1. Sr4CuAg3Zn2 in Cm, No. 8, (001) biaxial strain, ε = -1%: r2SCAN atomic volume 26.3 Å^3/atom
2. Ti2Ni4ZnAl in P-3m1, No. 164: PBEsol atomic volume 12.8 Å^3/atom
3. MgTiGa2 in P4/mmm, No. 123: HSE06 atomic volume 16.2 Å^3/atom
4. C8H5NiS5 in P2_1, No. 4, at p = 6 GPa: r2SCAN+D3(BJ) atomic volume 11.1 Å^3/atom [lab value: C8H5NiS5 (P21) at ambient pressure: volume 14.36 Å³/atom (293 K, diffraction)]
5. NaHf2N3 in P-3m1, No. 164: LDA atomic volume 12.1 Å^3/atom
6. Ba3SiO in Pm-3m, No. 221: r2SCAN atomic volume 30.8 Å^3/atom
7. SnF4 (tin(IV) fluoride) in C2/c, No. 15: HSE06+D3 atomic volume 11.8 Å^3/atom [lab value: SnF4 (I4/mmm): volume 13.01 Å³/atom (diffraction)]
8. SrZrO3 (strontium zirconate) in Cmcm, No. 63, at p = 7.5 GPa: PET-MAD-S 1.6 (machine-learned potential) atomic volume 13.3 Å^3/atom [lab value: SrZrO3 (Pnma) at ambient pressure: volume 13.79 Å³/atom (diffraction)]
9. CoPd4Zn in P4/mmm, at 12 GPa: PBEsol atomic volume 12.9 Å^3/atom
10. Mo2In2C in P6_3/mmc, No. 194: PBEsol atomic volume 16.3 Å^3/atom
11. Cs3RbSe2 in I-42d: HSE06 atomic volume 48.7 Å^3/atom
12. Na2CuSbS4 in Fmm2, No. 42: PET-OMat-S (machine-learned potential) atomic volume 25.0 Å^3/atom